Within SevenNet-l3i5 (machine-learned potential), a neutral vacant silver site (Va_Ag) in Al₇AgCa₂ [P4mm, No. 99] (40-atom supercell, referenced to the pure elements) is found to have a formation energy E_f of 1.08 eV. The (111) surface of Ti6Al2C [Fm-3m] (4.7 Å film) was studied in DFT-r2SCAN (remark: doubtful), where its E_vac − EF equals 4.14 eV. Within LAK, a free-standing 2D crystal of PbO [Pnma, No. 62] (2 layers thick) is found to have a calculated minimum vertical band gap of 2.679 eV. Measurements on bulk PbO (P4/nmm) find a smallest direct gap of 2.84 eV (300 K, optical absorption). A silicon atom occupying an aluminum lattice site (Si_Al) in AlCu₂Mn Heusler alloy (25% Si doping) was studied in DFT-r2SCAN (remark: doubtful), where its spin polarization near EF equals -4.47 %. Ba3MgGe2 [Ibam] was studied in MACE-MPA-0 (machine-learned potential), where its Hill-averaged shear modulus GH equals 8.79 GPa, its Hill-averaged Young's modulus equals 22.98 GPa, its Poisson's ratio from the Hill-averaged bulk and shear moduli equals 0.308, its polycrystalline longitudinal sound velocity equals 2.676 km/s, its transverse acoustic velocity vT in polycrystalline form equals 1.410 km/s and its θD^el equals 141.6 K. Within r²SCAN+rVV10, Mn₂WTa₃ [P4/mmm, No. 123] is found to have an E_form of -0.10 eV/atom. Within DFT-PBEsol, Ga₂Ti₂Mg(1 0 0) surface [P4/mbm, No. 127] (film 10.4 angstroms in thickness) is found to have a DOS near EF (about ±0.2 eV) of 0.931 states/eV per atom. Within DFT (LDA), a neutral Mg vacancy (9-fold site) in BaMg5Ga2 [Immm] (32-atom cell, from the pure elements) (remark: doubtful: it includes the strain energy of another functional's geometry) is found to have a formation energy E_f of 1.39 eV. A neutral Cl vacancy in TlO3Cl [R3m] (35-atom cell, from the pure elements) was studied in DFT-r2SCAN (remark: doubtful: the cell's symmetry or starting geometry may have kept it from a lower structure), where its formation energy E_f equals 4.63 eV. Within HISS, In substituting for Al in Cu2Sb-type MnAlGe [P4/nmm] (1 in 8) is found to have a DOS near EF (about ±0.4 eV) of 0.261 states/eV per atom, a spin polarization near EF of -8.67 %, a net spin magnetisation per cell of 30.7 Bohr magnetons and a maximum spin magnetic moment on a single atom of 4.101 Bohr magnetons. A zinc atom occupying a thallium lattice site (Zn_Tl) in AlTl₂NaF₆ [Fm3̄m, No. 225] (1 out of 8) was studied in DFT (LDA) (remark: doubtful: it includes the strain energy of another functional's geometry), where its energy of substitution equals 2.40 eV. Within DFT-HSE06, an arsenic atom occupying a selenium lattice site (As_Se) (8-fold site) in ZrSe₂ [P4/nmm, No. 129] (1 out of 16) is found to have a calculated E_gap (HOMO-LUMO) of 0.000 eV. Within DFT-r2SCAN, an arsenic atom occupying a sulfur lattice site (As_S) (site 2 of 3) in Bi₃PS₃ [P2₁/m, No. 11] (1 out of 12) is found to have a lattice constant a of 8.197 Å, a b-axis lattice constant of 4.062 Å, a c lattice constant of 11.66 Å, an average nearest-neighbor distance at the 3-coordinate dopant site of 2.798 Å and a change in cell volume per atom of -0.381 %. IrKF₆(112̄0) surface [R3̄m, No. 166] (film 7.6 angstroms in thickness) was studied in DFT-HSE06, where its CBM depth below vacuum equals 6.64 eV. Cd substituting for Sb in Sr2Pd4P3Sb [P-4m2] (1 in 4) was studied in DFT-HSE06, where its energy of substitution equals 0.36 eV. A rhenium atom occupying a manganese lattice site (Re_Mn) in RuMnNbTi [P4mm, No. 99] (1 out of 8) was studied in PET-OMat-S (machine-learned potential), where its energy of substitution equals -0.10 eV. Within r²SCAN+rVV10, the (010) surface of La2PtSn2 [C2/m] (7.0 Å film) is found to have a DOS near EF (about ±0.2 eV) of 0.713 states/eV per atom. Ga₂Zn₆Mg [Immm, No. 71] was studied in DFT-PBEsol, where its atomic volume equals 16.0 Å3/atom. Within PET-OMAD-S (machine-learned potential), Pd₂ZrSi₂(0 1 0) surface [Cmc2₁, No. 36] (film 16.8 angstroms in thickness) is found to have an E_surf of 1.93 J/m^2. Within DFT (LDA), AlZnV₂Ti₂C₂ [Imm2, No. 44] (remark: doubtful: it includes the strain energy of another functional's geometry) is found to have an E_form of -0.60 eV/atom. A neutral silicon-on-zinc antisite defect (Si_Zn) in Al₂ZnLaSi [I4mm, No. 107] (25-atom supercell) was studied in DFT-HSE06, where its DOS near EF (about ±0.4 eV) equals 0.339 states/eV per atom. Within DFT-r2SCAN, Hg substituting for Ag (site 2 of 2) in NaScAg2Cl6 [R3] (1 in 8) is found to have an energy of substitution of 0.97 eV. A tin atom occupying an indium lattice site (Sn_In) in hexagonal InNi₃ (1 out of 6) was studied in DFT-r2SCAN, where its DOS near EF (about ±0.4 eV) equals 0.872 states/eV per atom, its spin polarization near EF equals -33.49 %, its net spin magnetisation per cell equals 3.445 Bohr magnetons and its maximum spin magnetic moment on a single atom equals 0.238 Bohr magnetons. Within r²SCAN+D3(BJ), a free-standing 2D crystal of Sn₃NbS₈ [P2/m, No. 10] (1 monolayer) is found to have a cleavage energy Ecl of 0.31 J/m^2.